GGA-PBE run on PbF2 (space group Fm-3m), -2.4% biaxial strain in the (001) plane finished: V/N = 17.5 Å^3/atom; vs observed: unstrained PbF2 (Fm-3m): volume 17.38 Å³/atom (diffraction)
GGA-PBEsol run on T1-phase NaNbO3 (space group Cmcm, No. 63), (001) plane strained biaxially by -3% finished: V/N = 11.2 Å^3/atom; vs observed: unstrained NaNbO3 (Pbcm): volume 11.88 Å³/atom (diffraction)